CeRh3C (Pm-3m): calculated and measured properties

Band gap. Calculations give 0.00 eV with r2SCAN. In the lab it is 0 eV (a metal, no gap).